First-principles data

| crystal | symmetry | case | theory | remark | result | measured |
|---|---|---|---|---|---|---|
| trigonal Cu₄Ag₃Sn₃ | No. 156 | (0001)-plane biaxial strain: -4.5% | revTPSS | - | calculated band gap 0.00 eV | - |
| orthorhombic MoCu₂Co | No. 63 | - | MACE-MPA-0 (machine-learned potential) | - | shear modulus (Hill average) 64.06 GPa; Young's modulus (Hill average) 173.0 GPa; Poisson's ratio (Hill average) 0.350; longitudinal speed of sound in a polycrystal 5.457 km/s; transverse speed of sound in a polycrystal 2.619 km/s; elastic Debye temperature 377.4 K | - |
| rhombohedral Ba₂AuS₂Br | No. 166 | - | BEEF-vdW | - | volume 39.6 Å³ per atom | - |
| c-hafnium(IV) nitride | - | - | HSE06 | - | calculated smallest direct gap 1.953 eV; hole mass (harmonic mean over directions) 0.483 m_e | band gap 1.8 eV (cubic (c-Hf3N4)) |
| cubic Nb₃Pd | No. 223 | - | PBEsol | - | Poisson's ratio (Hill average) 0.333; longitudinal speed of sound in a polycrystal 5.662 km/s; transverse speed of sound in a polycrystal 2.835 km/s; elastic Debye temperature 368.8 K | - |
| cubic Pb₂HfZrO₆ | No. 225 | - | LDA | - | formation energy -2.87 eV per atom | - |
| tetragonal Pb₄ZnS₅ | No. 79 | keeping the Pb₄CdS₅ lattice | PBEsol | - | hole mass (harmonic mean over directions) 0.423 m_e | - |
| cubic MgTaCu₄ | No. 216 | - | HSE06 | - | calculated band gap 0.00 eV | - |
| rhombohedral Pt₃Cu₄ | No. 160 | (0001)-plane biaxial strain: -1% | r²SCAN | - | lattice constant a 2.666 Å; lattice constant c 45.17 Å; density 15.04 g/cm³; mean distance to the nearest neighbour 2.584 Å; shortest distance from Pt to its first shell of neighbours 2.637 Å; longest distance from Pt to its first shell of neighbours 2.924 Å | - |
| trigonal CsPbInCl₆ | No. 149 | (0001)-plane biaxial strain: -0.75% | HSE06 | - | calculated smallest direct gap 4.809 eV; energy relative to the unstrained cell 0.420 meV/atom; mean in-plane stress, positive in tension -0.210 GPa | - |
| tetragonal Y₂Cu₂In | No. 127 | - | r²SCAN | - | volume 21.1 Å³ per atom | - |
| Zn5Cu | P4/mmm | - | TM | - | density of states within about 0.2 eV of the Fermi level 0.315 states/eV per atom | - |
| orthorhombic CZTS | No. 40 | - | PET-MAD-S 1.6 (machine-learned potential) | - | volume 20.0 Å³ per atom | Cu2ZnSnS4 (I-4): volume 20.02 Å³/atom (293 K, diffraction) |
| KSc2NbO6 | R3 | - | PBEsol | - | onset of strong absorption (10 per μm) 3.798 eV; reflectance at 589 nm 15.99 %; refractive index at 589 nm 2.333; extinction coefficient at 589 nm 0.000; refractive index at 193 nm 2.016; extinction coefficient at 193 nm 1.253 | - |
| cubic Hg₃ZnS₄ | No. 215 | chemically ordered, P-43m | HSE06 | - | lattice constant a 5.800 Å; density 6.769 g/cm³; mean distance to the nearest neighbour 2.443 Å | - |
| AuCu2GaS4 | P1 | - | PET-OMAD-S (machine-learned potential) | - | transverse speed of sound in a polycrystal 1.752 km/s; elastic Debye temperature 222.8 K | - |
| orthorhombic GaAlPAs | No. 25 | - | EV93 | - | mean electronic relative permittivity 9.033; long-wavelength refractive index (mean over directions) 3.006 | - |
| cubic NaSrHgBi | No. 216 | (001)-plane biaxial strain: -3% | GLLB-SC | - | mean electron effective mass 0.21 electron masses | - |
| ZnSnSSe | P63mc | +1% biaxial strain in the (0001) plane | GLLB-SC | doubtful | mean electron effective mass 0.46 electron masses | - |
| trigonal V₃WSi₂C₆ | No. 156 | ordered, space group P3m1, 33% unlike pairs | rMS-RPBEl | doubtful: it includes the strain energy of another functional's geometry | energy relative to the P3m1 order with 0% unlike pairs -14.57 meV/atom | - |
| trigonal CoNi₄Ru₂Al₄ | No. 156 | - | PBEsol | - | density 7.253 g/cm³; mean distance to the nearest neighbour 2.409 Å; lattice constant a 4.033 Å; lattice constant c 9.814 Å; mean distance from the Al site to its first shell of neighbours 2.559 Å | - |
| B2 scandium phosphide | - | - | PBEsol | doubtful | mean Fermi velocity 3.084 10⁵ m/s | - |
| hexagonal Au₂InSb₂ | No. 194 | - | r²SCAN | - | density 10.19 g/cm³; mean distance to the nearest neighbour 2.849 Å; lattice constant a 4.661 Å; lattice constant c 13.04 Å; mean distance from the Sb site to its 4 nearest neighbours 2.836 Å | - |
| tetragonal InAlSe₂ | No. 122 | - | PBEsol | - | calculated smallest direct gap 1.503 eV | - |